First-principles data

Within HSE06@PBE, Rb₂Mg₂SbBi (P4mm) (under uniaxial strain of +1% in the [001] direction) is found to have a computed lowest direct bandgap of 1.213 eV. Within revPBE, a sheet of In2Te3 (+2.25% biaxial strain in its plane) (remark: doubtful) is found to have a near-Fermi-level density of states (DOS, window half-width ≈ 0.2 eV) of 0.361 states/eV per atom. Experiment gives unstrained BAsO4 (I-4) a volume of 11.26 Å³/atom (diffraction). Within PET-OMat-S (machine-learned potential), cristobalite-type BAsO₄ (I4̄) (-1.5% isotropic strain within the (110) plane) is found to have a cell volume per atom of 11.8 Å³/atom. Within PBE+D3(BJ), Na₃HI₂ (P4/mmm) is found to have a mass density of 2.908 g/cm³, a ⟨dNN⟩ of 2.631 Å, a unit-cell edge length a of 4.273 Å, a c of 10.13 Å and a mean first-shell distance ⟨R⟩ for the Na site of 2.826 Å. Within DFT (r2SCAN), PbMoCSn (Pmm2) (remark: doubtful: it includes the strain energy of another functional's geometry) is found to have an enthalpy of formation of 0.76 eV/atom. MgGeSe₂ (P3m1) was studied in DFT (PBE), where its mass density equals 3.963 g/cm³, its ⟨dNN⟩ equals 2.679 Å, its unit-cell edge length a equals 4.669 Å, its c equals 5.656 Å and its average Ge-site bond length (4 nearest neighbors) equals 2.688 Å. An atomically thin sheet of BiSbTe₃ (strained +3% along both in-plane axes) was studied in HSE06@PBE, where its computed band gap Eg equals 0.91 eV. Within DFT (PBE), ordered Sc₀.₅In₀.₅N (P3̄m1) (under uniaxial strain of +1.2% in the [0001] direction) is found to have an energy relative to the unstrained structure of 1.698 meV per atom and a tension-positive uniaxial stress of 3.880 GPa. An atomically thin sheet of PtSe₂ was studied in RPBE, where its E_vac − E_VBM equals 5.55 eV. A sheet of Ca2FeO3Cl (+1% biaxial strain in its plane) was studied in DFT (r2SCAN), where its near-Fermi-level density of states (DOS, window half-width ≈ 0.2 eV) equals 0.088 states/eV per atom, its spin polarization near EF equals -29.51 % and its largest local magnetic moment (spin contribution) equals 3.960 μB. stannite Cu2HgGeS4 (I-42m) was studied in DFT (LDA) (remark: without LO-TO splitting), where its maximum zone-center phonon frequency (no LO-TO splitting) equals 380 1/cm. Within DFT (PBEsol), SrZrPt₂Bi₂ (R3m) (+2.25% equibiaxial strain in (0001), other strain components zero) is found to have a ⟨dNN⟩ of 2.789 Å, a minimum first-shell coordination distance d_min of Sr of 3.114 Å and a longest Sr bond length in the first coordination shell of 3.475 Å. Within WC, Cd₃In (Pm3̄m) is found to have a near-Fermi-level density of states (DOS, window half-width ≈ 0.2 eV) of 0.337 states/eV per atom and an average electron speed at the Fermi level of 14.34 10⁵ m/s. Within DFT (PBEsol), ordered TiGe₀.₅Si₀.₅ (P4/mmm) (8 GPa) is found to have a near-Fermi-level density of states (DOS, window half-width ≈ 0.2 eV) of 0.580 states/eV per atom. Within DFT (LDA), PbSn (R3̄m) (+1.5% isotropic strain within the (101̄0) plane) is found to have a frequency of the lowest Γ-point optical mode (negative values denote imaginary frequencies) of 27.69 1/cm. Si₂CGe (Pmm2) ([100], [001] shear strain component = +6.75%) was studied in DFT (PBEsol), where its near-Fermi-level density of states (DOS, window half-width ≈ 0.2 eV) equals 0.160 states/eV per atom, its average electron speed at the Fermi level equals 4.953 10⁵ m/s, its energy relative to the unstrained structure equals 18.82 meV per atom and its shear stress σs equals 5.797 GPa.